DFT results

With HSE06, we obtain for rhombohedral ZrFe5O8 (space group R3m) a computed smallest valence-to-conduction band separation at the same k-point of 1.76 eV.

Experimentally, Cu2ZnGeS4 (wurtz-stannite, Pmn21) has a band gap of 2.25 eV (direct). Experimentally, Cu2ZnGeS4 (Pmn21) has a smallest direct gap of 2.38 eV (300 K, electrolyte electroreflectance). Calculations on Cu2ZnGeS4 (space group Pc) with HSE06 yield a computed smallest valence-to-conduction band separation at the same k-point of 2.01 eV and a computed band-gap energy (incl. SOC) of 2.01 eV.

In the lab, V2FeO4 (spinel, Fd-3m) shows a density of 4.89 g/cm³ (X-ray density). With r2SCANh, we obtain for tetragonal V2FeO4 a computed smallest valence-to-conduction band separation at the same k-point of 1.24 eV, a ρ_calc of 4.93 g/cm^3 and a signed distance to the hull of all other phases (positive above) of -20 meV/atom.

With r2SCAN+rVV10, we obtain for cubic Au2S (space group Pn-3m) a computed smallest valence-to-conduction band separation at the same k-point of 2.31 eV.

Calculations on hexagonal SiONH (space group P-62c) with HSE06 yield a computed smallest valence-to-conduction band separation at the same k-point of 6.01 eV.

Calculations on Ca3ZrGe3TeO14 (space group R-3m) with r2SCAN yield a computed smallest valence-to-conduction band separation at the same k-point of 3.10 eV.

With r2SCAN, we obtain for monoclinic AuGeNbO5 (space group Cm) a computed smallest valence-to-conduction band separation at the same k-point of 1.55 eV.

With r2SCAN, we obtain for rhombohedral SnAlTe (space group R-3m) a computed smallest valence-to-conduction band separation at the same k-point of 0.16 eV.

With HSE06, we obtain for Mg3Fe9O15N (space group R3m) a computed smallest valence-to-conduction band separation at the same k-point of 2.73 eV, a ρ_calc of 4.63 g/cm^3 and a signed distance to the hull of all other phases (positive above) of 40 meV/atom.

Calculations on orthorhombic InV2Ta (space group Cmcm) with r2SCAN yield a computed smallest valence-to-conduction band separation at the same k-point of 0.38 eV.

Calculations on orthorhombic ZrSc2MgO6 (space group Ibca) with HSE06 yield a computed smallest valence-to-conduction band separation at the same k-point of 5.32 eV and a computed band-gap energy (incl. SOC) of 5.28 eV.

Calculations on monoclinic InCu2BiTe4 (space group Pm) with r2SCAN+rVV10 yield a computed smallest valence-to-conduction band separation at the same k-point of 0.33 eV.